crystal; symmetry; case; observed; theory; remark; result
gamma-vanadium dihydride; -; -; -; PBE; -; "average DOS within approximately ±0.2 eV of the Fermi level 0.482 states/eV per atom; mean magnitude of the group velocity on the Fermi surface 3.384 10⁵ m/s"
technetium; Fm-3m, #225; -; Tc (hcp, P63/mmc): shear modulus 123 GPa (polycrystal, 298 K), Young's modulus 322 GPa (polycrystal, 298 K); LDA; -; "average DOS within approximately ±0.2 eV of the Fermi level 1.073 states/eV per atom; mean magnitude of the group velocity on the Fermi surface 7.118 10⁵ m/s; arithmetic mean of the Voigt and Reuss shear moduli 152.0 GPa; isotropic Young's modulus in the Voigt–Reuss–Hill (VRH) scheme 396.9 GPa; elastic modulus C11 492.9 GPa; elastic modulus C12 263.9 GPa"
W2Si3; I4/mmm, #139; same cell size and shape as W2Al3; -; WC; -; average DOS within approximately ±0.2 eV of the Fermi level 0.633 states/eV per atom
Zr3TiN4; Cmmm; -; -; r²SCAN; -; average DOS within approximately ±0.2 eV of the Fermi level 0.390 states/eV per atom
fcc calcium metal; Fm-3m, #225; -3% biaxial strain parallel to (001); -; PBEsol; -; "average DOS within approximately ±0.2 eV of the Fermi level 1.271 states/eV per atom; mean magnitude of the group velocity on the Fermi surface 3.530 10⁵ m/s; polarization-averaged intraband plasma energy 3.926 eV; ωp (basal plane) 3.948 eV; intraband plasma energy for polarisation parallel to the c axis 3.883 eV; mean ρ0 × λ over crystal directions 12.21 10⁻¹⁶ Ω m²"
niobium metal; -; -; plasma energy 7.91 eV (from infrared Drude fit, optical), product of resistivity and mean free path 3.72 10⁻¹⁶ Ω m² (the material constant of Mayadas et al.); PBE; -; "average DOS within approximately ±0.2 eV of the Fermi level 1.476 states/eV per atom; mean magnitude of the group velocity on the Fermi surface 5.740 10⁵ m/s; polarization-averaged intraband plasma energy 9.405 eV; mean ρ0 × λ over crystal directions 3.843 10⁻¹⁶ Ω m²"
aluminium; -; (111) biaxial strain, ε∥ = +1.6%, ε⊥ = 0; unstrained Al (Fm-3m): plasma energy 14.98 eV, plasma energy 14.8 eV, product of resistivity and mean free path 7.6 10⁻¹⁶ Ω m² (single crystal, by Fuchs' model, residual resistivity against thickness); PBE; -; "average DOS within approximately ±0.2 eV of the Fermi level 0.397 states/eV per atom; mean magnitude of the group velocity on the Fermi surface 14.99 10⁵ m/s; polarization-averaged intraband plasma energy 12.51 eV; ωp (basal plane) 12.57 eV; intraband plasma energy for polarisation parallel to the c axis 12.38 eV; mean ρ0 × λ over crystal directions 4.972 10⁻¹⁶ Ω m²"
Al2Cu; Immm, #71; -; -; LDA (VWN)+SOC; -; "average DOS within approximately ±0.2 eV of the Fermi level 0.340 states/eV per atom; mean magnitude of the group velocity on the Fermi surface 10.87 10⁵ m/s"
B2 YIn; Pm-3m, #221; -; -; r²SCAN; -; "average DOS within approximately ±0.2 eV of the Fermi level 0.432 states/eV per atom; mean magnitude of the group velocity on the Fermi surface 4.625 10⁵ m/s"
Ti2Mg; P6_3/mmc, #194; same cell size and shape as Ti2Ga; -; PBE; -; "average DOS within approximately ±0.2 eV of the Fermi level 1.622 states/eV per atom; electron spin polarization in an energy window around EF -5.24 %"
RuWN; P4/nmm, #129; -; -; PBEsol; -; average DOS within approximately ±0.2 eV of the Fermi level 0.693 states/eV per atom
AgRu3; I4/mmm, #139; -; -; PBE; -; "average DOS within approximately ±0.2 eV of the Fermi level 1.371 states/eV per atom; mean magnitude of the group velocity on the Fermi surface 3.513 10⁵ m/s"
MoW2; P-3m1, #164; -; -; PBE; -; "average DOS within approximately ±0.2 eV of the Fermi level 0.506 states/eV per atom; mean magnitude of the group velocity on the Fermi surface 7.611 10⁵ m/s"
SiPt; Pmma, #51; -; -; PBE; -; average DOS within approximately ±0.2 eV of the Fermi level 0.361 states/eV per atom
B2 LuMg; Pm-3m; -; -; LDA+SOC; -; "average DOS within approximately ±0.2 eV of the Fermi level 1.157 states/eV per atom; mean magnitude of the group velocity on the Fermi surface 3.451 10⁵ m/s"
RhIn3; Pm-3m, #221; -; -; optB88-vdW; doubtful; average DOS within approximately ±0.2 eV of the Fermi level 0.670 states/eV per atom